| crystal | symmetry | case | experiment | theory | remark | volume per atom [Å3/atom] |
|---|---|---|---|---|---|---|
| Ge<sub>5</sub>Si<sub>2</sub>C | P3m1, no. 156 | uniaxially strained by -3% along [11-20] | - | GFN1-xTB (tight binding) | - | 21.5 |
| HfZn<sub>4</sub>SiO<sub>8</sub> | I-4, no. 82 | - | - | PBEsol | - | 12.4 |
| Pt<sub>3</sub>Co<sub>3</sub>Fe<sub>2</sub> | P-4m2, no. 115 | -0.8% (001) biaxial strain | - | EAM (force field) | - | 12.3 |
| RuHfSn<sub>2</sub>O<sub>6</sub> | C2/m, no. 12 | - | - | SevenNet-0 (machine-learned potential) | - | 13.1 |
| Ni<sub>2</sub>Pt<sub>6</sub>DyAs<sub>2</sub> | C2/m, no. 12 | - | - | PBE | - | 16.3 |
| hexagonal WN | P-6m2, no. 187 | +2% (0001) biaxial strain | unstrained WN (P-6m2): volume = 10.23 Å³/atom (diffraction) | LDA | - | 10.2 |
| VZrH<sub>3</sub> | Cmcm, no. 63 | - | - | MACE-MPA-0 (machine-learned potential) | doubtful: it relaxed to a cell whose proportions differ from the given one's by over 8% | 8.9 |
| NiMnSbI | P3m1, no. 156 | - | - | PBEsol | - | 20.1 |
| L12 Au<sub>3</sub>Pt | Pm-3m, no. 221 | - | - | r2SCAN | - | 16.9 |
| SnSb | P4/mmm | +0.75% uniaxial strain along [110] | unstrained SnSb (Fm-3m): volume = 28.79 Å³/atom (diffraction) | PBE | - | 29.7 |
| NiCo<sub>5</sub>Ir<sub>2</sub> | C2/m, no. 12 | uniaxially strained by -0.8% along [100] | - | PBEsol | - | 11.4 |
| La<sub>2</sub>GeMoN<sub>4</sub> | P-6m2, no. 187 | - | - | PBEsol | - | 13.8 |
| ordered HfSn<sub>0.75</sub>Ge<sub>0.25</sub> | P-43m, no. 215 | - | - | r2SCAN | - | 32.8 |
| ordered In<sub>0.5</sub>Al<sub>0.5</sub>P<sub>0.5</sub>As<sub>0.5</sub> | Pmm2, no. 25 | - | - | PET-OMAD-S (machine-learned potential) | - | 24.0 |
| SnZn<sub>2</sub>CdSe<sub>2</sub>Te<sub>2</sub> | Cmm2, no. 35 | - | - | r2SCAN | - | 29.8 |
| ordered Cd<sub>0.25</sub>Mg<sub>0.5</sub>Zn<sub>0.25</sub>S<sub>0.75</sub>Se<sub>0.25</sub> | Cm, no. 8 | - | - | r2SCAN | - | 23.3 |
| PbRuCa<sub>2</sub>O<sub>6</sub> | P4/mmm, no. 123 | - | - | PBEsol | - | 13.4 |
| CdAuSi | Fmmm, no. 69 | - | - | PBEsol | - | 18.4 |
| BiK<sub>2</sub>SbF<sub>12</sub> | Cmmm, no. 65 | uniaxially strained by +1.5% along [100] | - | PBE+D3(BJ) | - | 18.0 |
| BiLi<sub>2</sub>AsF<sub>12</sub> | P-1, no. 2 | uniaxially strained by +0.5% along [001] | - | SevenNet-l3i5 (machine-learned potential) | - | 13.9 |
| GaAlP2 | P3m1 | - | - | PET-OMAD-S (machine-learned potential) | - | 20.3 |
| Au2Pb | Fd-3m | +2.4% biaxial strain in the (110) plane | unstrained Au2Pb (Fd-3m): volume = 20.75 Å³/atom (diffraction) | SCAN | - | 21.4 |
| β-HGaO<sub>2</sub> | - | - | HGaO2 (Pnma): volume = 8.22 Å³/atom (293 K, diffraction) | PBE | - | 8.2 |
| Mn2FeNi | P4/mmm | -2.25% biaxial strain in the (100) plane | - | MACE-MPA-0 (machine-learned potential) | - | 12.0 |
| tetragonal AuCsCl<sub>3</sub> perovskite | I4/mmm, no. 139 | uniaxially strained by +0.8% along [001] | unstrained AuCsCl3 (I4/mmm): volume = 30.49 Å³/atom (diffraction) | PBEsol | - | 29.2 |
| Ti<sub>2</sub>ZrN<sub>3</sub> | Immm, no. 71 | - | - | PET-MAD-S 1.6 (machine-learned potential) | - | 10.5 |
| B2 AlRu | Pm-3m | - | volume = 13.39 Å³/atom (diffraction) | PBE+rVV10L | - | 13.5 |
| ordered Sc<sub>0.25</sub>Ga<sub>0.25</sub>Al<sub>0.5</sub>N | P-42m, no. 111 | at 10 gigapascals | - | PBE | - | 11.4 |
| ZrAl<sub>4</sub>C<sub>4</sub> | P-3m1, no. 164 | uniaxially strained by -2% along [1-100] | - | PBE | - | 11.8 |
| InAl7N8 | Cm | +1.6% uniaxial strain along [100] | - | PET-OMat-S (machine-learned potential) | - | 11.3 |
| V2NbMoO8 | Cmmm | -1% biaxial strain in the (100) plane | - | PET-OMat-S (machine-learned potential) | doubtful: it relaxed to a cell whose proportions differ from the given one's by over 8% | 11.3 |
| ordered Sn<sub>0.125</sub>Si<sub>0.875</sub>C | P3m1, no. 156 | - | - | r2SCAN | - | 11.0 |